DFT results

r2SCAN predicts that substitutional gold on the silver site (AuAg) in hafnium silver sulfide Hf2AgS4 in Fd-3m (Au doping level: 25%) has a DOS near E_F (about ±0.4 eV) of 0.363 states/eV per atom.
r2SCAN+D3(BJ) predicts that substitutional silicon on the arsenic site (SiAs) in AsP in P2_1/m (site fraction 1/16) has a DOS near E_F (about ±0.4 eV) of 0.118 states/eV per atom.
HSE06 gives the neutral carbon vacancy (VC) (site 3 of 3) in tantalum titanium carbide Ta5Ti3C8 in C222 (calculated in a cell of 32 atoms) a DOS near E_F (about ±0.4 eV) of 0.239 states/eV per atom.
PBEsol gives substitutional ruthenium on the niobium site (RuNb) (site 2 of 2) in Nb-Ir compound NbIr in Pmma (site fraction 1/12) a DOS near E_F (about ±0.4 eV) of 0.784 states/eV per atom.
mBEEF predicts that a neutral interstitial oxygen atom (O_i) in vanadium rhenium molybdenum sulfide V2ReMoS8 in Pmm2 (calculated in a cell of 24 atoms) has a DOS near E_F (about ±0.4 eV) of 0.306 states/eV per atom.
vdW-DF3-opt2 predicts that ordered SnSe0.25S0.75Te in Cm has a DOS near E_F (about ±0.4 eV) of 0.297 states/eV per atom.
r2SCAN gives the neutral gold vacancy (VAu) in palladium gold selenide Pd2AuSe3 in P-3m1 (calculated in a cell of 36 atoms) a DOS near E_F (about ±0.4 eV) of 0.391 states/eV per atom.
r2SCAN+SOC gives Pb substituting for Al in CoAl2 in P4/mmm (1 in 16) a DOS near E_F (about ±0.4 eV) of 0.440 states/eV per atom.
MS-B86bl predicts that the lanthanum palladium germanide LaPd4Ge2 in P4_2/mnm has a DOS near E_F (about ±0.4 eV) of 0.541 states/eV per atom.
r2SCAN+rVV10 gives the Ca-Pt-Ni compound Ca3PtNi8 in R-3m a DOS near E_F (about ±0.4 eV) of 0.820 states/eV per atom, a DOS spin polarization near E_F of -49.89 % and a largest on-site spin moment of 0.521 Bohr magnetons.
PBEsol predicts that the neutral rhodium vacancy (VRh) in scandium rhodium nickel boride ScRhNi2B in P4/mmm (calculated in a cell of 30 atoms) has a DOS near E_F (about ±0.4 eV) of 0.458 states/eV per atom.
HSE06 gives a neutral Ni vacancy (site 3 of 3) in Mn4FeNi5 in C2/m (30-atom cell) a DOS near E_F (about ±0.4 eV) of 0.207 states/eV per atom, a DOS spin polarization near E_F of 7.99 %, a net spin magnetic moment per cell of 74 Bohr magnetons and a largest on-site spin moment of 4.097 Bohr magnetons.
HSE06 gives a neutral titanium antisite on the molybdenum site (TiMo) (site 1 of 3) in zirconium titanium molybdenum nitride Zr2TiMo3N6 in P312 (calculated in a cell of 36 atoms) a DOS near E_F (about ±0.4 eV) of 0.244 states/eV per atom.
r2SCAN gives Sc6Te3S2 in C2 a DOS near E_F (about ±0.4 eV) of 0.613 states/eV per atom, an arithmetic mean of the Voigt and Reuss shear moduli of 30.30 GPa, a Young's modulus E in the Hill approximation of 78.78 GPa, a Voigt-Reuss-Hill Poisson ratio ν_VRH of 0.300, a longitudinal acoustic velocity (polycrystalline average) of 4.797 km s⁻¹ and a transverse acoustic velocity v_T in polycrystalline form of 2.563 km s⁻¹.
HSE06 gives the Sc-Pt-Au compound ScPtAu in I4mm (remark: doubtful: differences from other cells or methods may come from unequal k-meshes, smearings or other settings) a DOS near E_F (about ±0.4 eV) of 0.394 states/eV per atom.
r2SCAN gives a neutral O interstitial in Ga6N5Sb in Pm (24-atom cell) a DOS near E_F (about ±0.4 eV) of 0.089 states/eV per atom.
r2SCAN gives substitutional selenium on the tellurium site (SeTe) in scandium chromium telluride Sc6CrTe2 in P-62m (site fraction 1/6) a DOS near E_F (about ±0.4 eV) of 0.730 states/eV per atom.
r2SCAN+SOC predicts that substitutional phosphorus on the carbon site (PC) (site 2 of 4) in ordered TiTa0.75Nb0.25C2 in C2/m (P doping level: 12.5%) has a DOS near E_F (about ±0.4 eV) of 0.343 states/eV per atom.
v2-sregTM gives the tantalum cobalt silicide TaCoSi in Pnma a DOS near E_F (about ±0.4 eV) of 0.431 states/eV per atom.
PBEsol predicts that Mg2NiS3O in Amm2 has a DOS near E_F (about ±0.4 eV) of 0.302 states/eV per atom and a ΔE_mix vs. Cmmm Mg2NiO4 and Cmmm Mg2NiS4 of 90.89 meV per atom.
GAM gives the Pt-Co-Al compound PtCo5Al6 in Cmmm a DOS near E_F (about ±0.4 eV) of 0.488 states/eV per atom, a DOS spin polarization near E_F of 23.86 % and a largest on-site spin moment of 0.476 Bohr magnetons.
r2SCAN gives B2 NpAs a DOS near E_F (about ±0.4 eV) of 0.917 states/eV per atom, a DOS spin polarization near E_F of 91.76 % and a largest on-site spin moment of 3.758 Bohr magnetons. Measurements on NpAs (Fm-3m) find an ordered moment of 2.5 μB (for Np).
HSE06 predicts that the neutral iron vacancy (VFe) in barium iron bismuth oxide Ba3Fe2BiO9 in P-3m1 (calculated in a cell of 30 atoms) has a DOS near E_F (about ±0.4 eV) of 0.095 states/eV per atom, a DOS spin polarization near E_F of 75.86 %, a net spin magnetic moment per cell of 10 Bohr magnetons and a largest on-site spin moment of 3.730 Bohr magnetons.
r2SCAN+rVV10 gives substitutional cobalt on the iridium site (CoIr) in A15 Nb3Ir (site fraction 1/8) a DOS near E_F (about ±0.4 eV) of 0.719 states/eV per atom.
r2SCAN predicts that substitutional iridium on the cobalt site (IrCo) (13-fold site) in Fe-Co-Pd compound Fe7Co5Pd2 in P4/mmm (Ir doping level: 20%) has a DOS near E_F (about ±0.4 eV) of 0.571 states/eV per atom, a DOS spin polarization near E_F of -43.29 %, a net spin magnetic moment per cell of 29.36 Bohr magnetons and a largest on-site spin moment of 3.209 Bohr magnetons.
WC predicts that a neutral Sc-on-Al antisite in L12 ScAl3 in Pm-3m (32-atom cell) has a DOS near E_F (about ±0.4 eV) of 0.388 states/eV per atom.
TM predicts that the iridium indium oxide IrInO4 in I4_1md has a DOS near E_F (about ±0.4 eV) of 0.564 states/eV per atom.
HSE06 predicts that the neutral iridium vacancy (VIr) (site 1 of 2) in Ba-Ir compound BaIr in P6_3/mmc (calculated in a cell of 32 atoms) has a DOS near E_F (about ±0.4 eV) of 0.917 states/eV per atom.
HSE06 gives In6N2P3Sb in Pm a DOS near E_F (about ±0.4 eV) of 0.070 states/eV per atom.
PBEsol gives the Au-Ag-In compound Au3Ag2In3 in C2/m a DOS near E_F (about ±0.4 eV) of 0.291 states/eV per atom.
r2SCAN gives the Ru-Co-Ni-Al compound RuCo2Ni3Al6 in P2/m a DOS near E_F (about ±0.4 eV) of 0.349 states/eV per atom, a DOS spin polarization near E_F of 18.86 % and a largest on-site spin moment of 0.624 Bohr magnetons.
r2SCAN+D3(BJ) predicts that Zr substituting for Hf (site 3 of 3) in Hf5Ti2C7 in P-1 (1 in 10) has a DOS near E_F (about ±0.4 eV) of 0.136 states/eV per atom.